When WN (phase not stated) is measured, the formation enthalpy is -24 kJ/mol.
Task: estimate the DFT-PBEsol result for tungsten mononitride (WN) in P6$_{3}$mc, No. 186 (remark: doubtful: it includes the strain energy of another functional's geometry).
Answer: formation energy -0.21 eV per atom

Q: What does BLYP give for Li$_{3}$VS$_{4}$ in P$\bar{4}$3m, No. 215?
A: The formation energy is -1.29 eV per atom.

Q: What does SevenNet-0+D3(BJ) (machine-learned potential) give for a 2D sheet of Mo$_{2}$SSe$_{3}$ in C2/m, No. 12 (1L)?
A: The formation energy is -0.72 eV per atom.

Task: estimate the DFT-PBE result for TiVSi$_{2}$ in Immm, No. 71 (remark: doubtful: it includes the strain energy of another functional's geometry).
Answer: formation energy -0.41 eV per atom

Q: What does LAK give for Ge$_{5}$SSe$_{2}$Te$_{2}$ in R3m, No. 160 (remark: doubtful: it includes the strain energy of another functional's geometry)?
A: The formation energy is 0.05 eV per atom.

Task: estimate the DFT-PBE result for 1T-niobium diselenide in P$\bar{3}$m1, No. 164 (remark: doubtful: it includes the strain energy of another functional's geometry).
Answer: formation energy -0.81 eV per atom

Q: What does PET-OMAD-S (machine-learned potential) give for PbGeSi$_{4}$C$_{4}$Sn$_{2}$ in Cm, No. 8?
A: The formation energy is 0.41 eV per atom.

Q: What does DFT-PBE give for Ta2NbAsO10 in Amm2?
A: The formation energy is -2.29 eV per atom.

Task: estimate the rev-vdW-DF2 result for ScInNb$_{2}$S$_{4}$Se$_{4}$ in Cm, No. 8.
Answer: formation energy -1.01 eV per atom

Q: What does r²SCAN+rVV10 give for Ni$_{2}$SbTe$_{2}$ in P6$_{3}$/mmc, No. 194 (remark: doubtful: it includes the strain energy of another functional's geometry)?
A: The formation energy is -0.29 eV per atom.

Task: estimate the PET-OMAD-S (machine-learned potential) result for a sheet of HfSTe in P3m1 (1 layer) (remark: doubtful: it includes the strain energy of another functional's geometry).
Answer: formation energy -1.20 eV per atom

Q: What does DFT-PBE give for HfZrSi$_{2}$O$_{8}$ in I$\bar{4}$m2, No. 119 (remark: doubtful: it includes the strain energy of another functional's geometry)?
A: The formation energy is -3.09 eV per atom.

As measured, TlAg3Se2 (phase not stated) has a formation enthalpy of -113.5 kJ/mol (298 K, EMF).
Task: estimate the MACE-MPA-0 (machine-learned potential) result for TlAg$_{3}$Se$_{2}$ in C2/m, No. 12.
Answer: formation energy -0.19 eV per atom

Q: What does optB88-vdW give for a 2D sheet of Sn$_{2}$RhVTe$_{6}$ (remark: doubtful: it includes the strain energy of another functional's geometry)?
A: The formation energy is -0.07 eV per atom.

Task: estimate the RPBE result for Ni$_{3}$RhCu$_{2}$Al$_{2}$ in Fmm2, No. 42 (remark: doubtful: it includes the strain energy of another functional's geometry).
Answer: formation energy -0.22 eV per atom

Q: What does PBE+D3(BJ) give for Zr$_{2}$Sn$_{2}$S$_{5}$Se$_{3}$ in Pm, No. 6?
A: The formation energy is -0.96 eV per atom.

Task: estimate the DFT-PBE result for Mg5S4Te in R-3m (remark: doubtful: it includes the strain energy of another functional's geometry).
Answer: formation energy -1.23 eV per atom

Task: estimate the vdW-DF-cx result for a sheet of HfVTe4 in P2/m (1 layer) (remark: doubtful: it includes the strain energy of another functional's geometry).
Answer: formation energy -0.43 eV per atom

Task: estimate the DFT (LDA) result for HfMoN$_{2}$ in P$\bar{6}$m2, No. 187 (remark: doubtful: it includes the strain energy of another functional's geometry).
Answer: formation energy -1.25 eV per atom

Measurements on WS2 (P63/mmc) find a formation enthalpy of -259.41 kJ/mol (298 K).
Task: estimate the rev-vdW-DF2 result for tungsten disulfide (WS$_{2}$) in P6$_{3}$/mmc, No. 194 (remark: doubtful: it includes the strain energy of another functional's geometry).
Answer: formation energy -1.01 eV per atom

Task: estimate the DFT-PBEsol result for LiAg$_{3}$O$_{2}$ in Ibam, No. 72 (remark: doubtful: it includes the strain energy of another functional's geometry).
Answer: formation energy -0.59 eV per atom

In the lab, PtTe2 (P-3m1) shows a formation enthalpy of -14 kcal/mol (298 K).
Task: estimate the DFT-PBEsol result for moncheite (platinum ditelluride) (remark: doubtful: it includes the strain energy of another functional's geometry).
Answer: formation energy -0.28 eV per atom

Q: What does SevenNet-0 (machine-learned potential) give for YInN2 in P4/mmm?
A: The formation energy is -0.78 eV per atom.

Q: What does DFT-PBEsol give for Co$_{5}$Ge$_{2}$Si$_{3}$ in P4/mmm, No. 123?
A: The formation energy is -0.36 eV per atom.

Experiment gives AgReO4 (I41/a) a formation enthalpy of -735.8 kJ/mol, or -1.271 eV/atom (evaluated thermochemical data).
Q: What does DFT-r2SCAN give for scheelite-type silver perrhenate?
A: The formation energy is -1.34 eV per atom.

Q: What does DFT-PBEsol give for AlIn$_{2}$Ga$_{3}$Sb$_{6}$ in C222, No. 21?
A: The formation energy is 0.01 eV per atom.

Task: estimate the WC result for TiSn$_{3}$O$_{8}$ in P3m1, No. 156 (remark: doubtful: it includes the strain energy of another functional's geometry).
Answer: formation energy -1.69 eV per atom

Experimentally, ZnTe (F-43m) has a formation enthalpy of -119.2 kJ/mol (experimental value from handbooks).
Q: What does SevenNet-0+D3(BJ) (machine-learned potential) give for wurtzite zinc telluride in P6$_{3}$mc, No. 186?
A: The formation energy is -0.40 eV per atom.

Q: What does MACE-MPA-0 (machine-learned potential) give for HfZrC$_{2}$ in R$\bar{3}$m, No. 166?
A: The formation energy is -0.95 eV per atom.

Task: estimate the TPSS result for SiGe$_{5}$N$_{8}$ in R$\bar{3}$m, No. 166 (remark: doubtful: it includes the strain energy of another functional's geometry).
Answer: formation energy -0.15 eV per atom

Task: estimate the DFT-PBE result for ZrSiTe in P4/nmm (remark: doubtful: it includes the strain energy of another functional's geometry).
Answer: formation energy -0.81 eV per atom

Task: estimate the optB88-vdW result for IrRuO$_{4}$ in Cmmm, No. 65.
Answer: formation energy -1.26 eV per atom